DFT results

LDA run on RbK5Cl6 in C2/m finished: hole mass (harmonic mean over directions) = 1.504 m_e
optB86b-vdW run on Pb2BiNbO6 in Amm2, -1% biaxial strain parallel to (010) finished: calculated band gap = 1.8 eV
PBE+U run on MnCu2Nb2O8 in C2/c finished: formation energy = -2.2 eV per atom
PBE run on Mg2Cd6S3Se5 in Cm, +2% biaxial strain in the (001) plane finished: mean electron effective mass = 0.11 electron masses
LDA run on LiPbAlP2 in Pmmm, with the lattice vectors of LiPbAlAs2 finished: density of states within about 0.2 eV of the Fermi level = 0.529 states/eV per atom
optB86b-vdW run on Pb3GeSn2 in P3m1, pressure: 6 GPa finished: calculated band gap = 0.0 eV
SevenNet-l3i5 (machine-learned potential) run on GeC5Si2 in Cm finished: volume = 10 Å³ per atom
PBE run on FeVSe2Te2, sheet, on the lattice of FeVS2Te2 (remark: doubtful) finished: work function = 4.0 eV
MACE-MPA-0 (machine-learned potential) run on C5Si9 in R3m (remark: without LO-TO splitting) finished: highest zone-center phonon frequency = 729 cm⁻¹
GW (G₀W₀@PBE) run on ordered GaTe0.5Se0.5 in P-6m2 finished: calculated band gap = 0.8 eV [experiment: GaTe0.5Se0.5 (alloy, monoclinic, C2/m): band gap 1.8 eV (nanostructure, photoluminescence)]
GFN1-xTB (tight binding) run on ordered WSe1.5S0.5 in Cm, +1.5% biaxial strain parallel to (100) finished: calculated smallest direct gap = 1.806 eV
PBE0 run on H (hydrogen) in Cmmm finished: calculated smallest direct gap = 11.17 eV [experiment: H2 (solid, P63/mmc): band gap 15.0 eV (solid molecular hydrogen)]
LDA run on ZrGe (zirconium monogermanide) in Fm-3m finished: density of states within about 0.2 eV of the Fermi level = 0.246 states/eV per atom, mean Fermi velocity = 4.758 10⁵ m/s, shear modulus (Hill average) = 53.69 GPa, Young's modulus (Hill average) = 141.1 GPa, elastic constant C11 = 306.4 GPa, elastic constant C12 = 36.56 GPa
r2SCAN run on LiSbSe2 in Cm finished: volume = 24 Å³ per atom
rev-vdW-DF2 run on ZrPtS4 in P2/m finished: lattice constant a = 5.745 Å, lattice constant b = 3.623 Å, lattice constant c = 5.868 Å, density = 5.643 g/cm³, mean distance to the nearest neighbour = 2.460 Å, β of the conventional cell = 92.64 °
LDA run on Ba3HfZr2O9 in P4/mmm (remark: doubtful: it includes the strain energy of another functional's geometry) finished: formation energy = -3.8 eV per atom